Calculated properties

CsCe24O48 (space group C2/m, No. 12) / r²SCAN, for its lowest face / surface energy γ 0.15 J/m² / electron work function 1.89 eV
CdSnBi2 (space group I-42d, No. 122) / HSE06 with spin-orbit coupling / calculated energy gap 0.00 eV
LaGdO3 (space group Pnma, No. 62) / an estimate of Ce³⁺'s light (PBEsol ΔSCF and a learned potential's force constants) / predicted Stokes shift ΔS of the Ce³⁺ activator 0.35 eV / predicted full width at half maximum of each of the two Ce³⁺ emission sub-bands at 300 K 235 meV
Cs3RbPtTe (space group Pmc2_1, No. 26) / r²SCAN+rVV10 / shear modulus 6 GPa / elastic modulus 15 GPa
Li6Ca3MgP2N8 (space group Pm, No. 6) / r2SCAN meta-GGA / mean atomic volume 10.6 Å^3/atom
SmCo2P2 (space group I4/mmm, No. 139) / r2SCAN meta-GGA / shear modulus 105 GPa / elastic modulus 252 GPa
NiMoPS2 (space group P3m1, No. 156) / r2SCAN meta-GGA / B0 45 GPa
Cd3SnTe5 (space group P1, No. 1) / r²SCAN+rVV10 / formation energy per atom -0.38 eV atom⁻¹
Mo2P (space group Pnma) / r2SCAN meta-GGA / B0 245 GPa
MgCdBe2S4 (space group I-4, No. 82) / HSE06 hybrid DFT / calculated energy gap 4.19 eV
AcS (space group Fm-3m, No. 225) / r²SCAN+rVV10 / B0 82 GPa
Ba2GeTe4 (space group P2_1/m, No. 11) / r²SCAN+rVV10 / formation energy per atom -1.24 eV atom⁻¹
NaRaBiTe3 (space group Cmcm, No. 63) / HSE06 hybrid DFT / calculated energy gap 1.26 eV
GaVO4 (space group Cmcm, No. 63) / r2SCAN meta-GGA / magnetic moment per atom 0.00 μB/atom
GePBr (space group Pnma, No. 62) / r2SCAN meta-GGA / B0 18 GPa
In5Zr8N11 (space group R-3m, No. 166) / r2SCAN meta-GGA / mean atomic volume 15.2 Å^3/atom
ZnNb4S8 (space group P6_3/mmc, No. 194), (0001) facet / learned potential, on a structure that it relaxed and DFT didn't / MLIP adsorption energy of H (MLIP-relaxed structure, no DFT relaxation) -0.29 eV / ML-potential ΔE_ads(OH) on the ML-relaxed, not DFT-relaxed, structure -0.33 eV / H adsorption energy minus OH adsorption energy from a machine-learned potential (geometry optimised with that potential, not DFT) 0.04 eV
Ca11ThC24 (space group C2/m, No. 12) / r²SCANh / calculated band-gap energy (incl. SOC) 0.31 eV / calculated density 2.76 g/cc / energy above the convex hull of competing phases 95 meV/atom
GdBi10CrGe12Te36 (space group C2) / HSE06 hybrid DFT / calculated energy gap 0.93 eV
CuIrTe4 (space group P2_1/c, No. 14) / r²SCAN+rVV10 / calculated density 9.10 g/cc / energy above the convex hull of competing phases 7 meV/atom / cohesive energy of the solid 3.83 eV atom⁻¹ / density of states at the Fermi level 0.12 per eV per atom
BaIr4Sb12 (space group Im-3, No. 204) / r²SCAN+rVV10 / formation energy per atom -0.46 eV atom⁻¹
Cr2WO6 (space group Pbcn) / r²SCAN+U / B0 224 GPa
Cu2CdSiTeS3 (space group Cm, No. 8) / HSE06 hybrid DFT / magnetic moment per atom 0.00 μB/atom
KCu2PSe4 (space group P3121) / r²SCAN+rVV10 / formation energy per atom -0.46 eV atom⁻¹